compound  symmetry  case  method  volume [Å³ per atom]  measured
HfIrRh2  P4/mmm  -  vdW-DF3-opt2  15.1  -
ZrS  P4/nmm  biaxially strained by -1.6% in the (110) plane  DFT-PBEsol  16.8  unstrained ZrS (P4/nmm): volume 19.88 Å³/atom (diffraction)
ZnSn3O4  Pmm2  -  vdW-DF-C09  17.3  -
B5AlP4As2  P3m1  -  DFT-r2SCAN  13.7  -
LiZrPdIn  F-43m  -  DFT-PBEsol  16.8  -
LiZn2AlO4  I-42m  -  LC-ωPBE  10.9  -
MnNi2AuN  P4/mmm  -  DFT-r2SCAN  11.6  -
MgCu2SnSSe3  Cm  -  DFT-HSE06  23.4  -